With CHGNet 0.3.0 (machine-learned potential), we obtain for HfWO₅ (Pm) (biaxial ε∥ = +1.5%, (100) plane) an elastic strain energy of 5.274 meV/atom and a mean in-plane stress σ∥ (positive = tensile) of 4.116 GPa.
Calculations on low cristobalite (silicon(IV) oxide) with TPSS yield a computed minimum vertical band gap of 6.019 eV. As measured, SiO2 (P42/mnm) has an optical gap of 8.75 eV (single crystal, 290 K, optical absorption threshold).
Calculations on Cr3SnO8 (C2/m) (+2.25% biaxial strain in the (001) plane) with MACE-MPA-0 (machine-learned potential) yield an elastic strain energy of 7.301 meV/atom and a mean in-plane stress σ∥ (positive = tensile) of 4.807 GPa.
With HSE06@PBE, we obtain for PbCdSeTe (R3m) a computed minimum vertical band gap of 1.346 eV.
Calculations on half-Heusler LuAuSn (+1.6% [001] uniaxial strain, lateral dimensions fixed) with PW91 yield a DOS near EF (about ±0.2 eV) of 0.081 states/eV per atom.
With PW91, we obtain for CoAg (Cmmm) (cell parameters taken from CoCu) a DOS near EF (about ±0.2 eV) of 0.868 states/eV per atom, a spin polarisation of the electronic states near the Fermi level of -70.84 % and a largest single-site spin moment (m_max) of 1.509 μ_B.
With GGA-PBEsol, we obtain for Na3As-type trirubidium antimonide (biaxial ε∥ = +2.4%, (0001) plane) a mean atomic volume of 50 Å³/atom.
Calculations on PbBi (Pm-3m) with PET-OMAD-S (machine-learned potential) yield a mean atomic volume of 30 Å³/atom.